Task: estimate the PBEsol result for Sr2FeO2F2 [I4/mmm].
Answer: bulk modulus 96 GPa

Q: What does PBEsol give for In4P2AsSb [P-42m] (remark: without LO-TO splitting)?
A: The highest phonon wavenumber at q = 0 (without LO–TO splitting) is 291 cm-1.

Task: estimate the vdW-DF3-opt1 result for Mg3Hf2Zr4In3 [P-1] (remark: doubtful: it includes the strain energy of another functional's geometry).
Answer: formation energy -0.17 eV per atom

Task: estimate the r²SCAN result for TaPt6Si4 [P-6m2].
Answer: density of states within about 0.4 eV of the Fermi energy 0.399 states/eV per atom

Task: estimate the r²SCAN result for ordered Ga0.25Al0.75N [R3m].
Answer: calculated band gap E_g 3.55 eV
Experiment gives Ga0.25Al0.75N (alloy, wurtzite, P63mc) a band gap of 5.25 eV (film, 300 K, deep-UV photoluminescence).

Task: estimate the HSE06 result for K3F2Br [Immm] (+4.5% uniaxial strain along [100]).
Answer: calculated minimum vertical band gap 5.794 eV, E_strain 3.175 meV/atom and uniaxial stress (+ tensile, − compressive) 0.848 GPa

Q: What does LDA give for B4P3N [Imm2] (+3% biaxial strain in the (010) plane) (remark: without LO-TO splitting)?
A: The highest phonon wavenumber at q = 0 (without LO–TO splitting) is 1074 cm-1.

Task: estimate the HSE06+D3(BJ) result for Te5Se3O16 [Pm] (remark: doubtful: the cell isn't fully relaxed).
Answer: average volume per atom 15.0 Å³/atom

Task: estimate the GFN1-xTB (tight binding) result for Si3C [P6_3mc].
Answer: average volume per atom 16.3 Å³/atom

Task: estimate the GFN1-xTB (tight binding) result for hexagonal-diamond germanium [P6_3/mmc].
Answer: average volume per atom 24.4 Å³/atom
When Ge (Fd-3m) is measured, the volume is 22.63 Å³/atom (diffraction).

Q: What does PBEsol give for BaN2 [C2/c]?
A: The formation energy is -0.67 eV per atom.
Experimentally, it has a formation enthalpy of -41 kcal/mol (298 K).

Q: What does rigid-ion Morse (force field) give for Ni2SnO4 [Fd-3m] (remark: not the ground state)?
A: The bulk modulus is 162 GPa.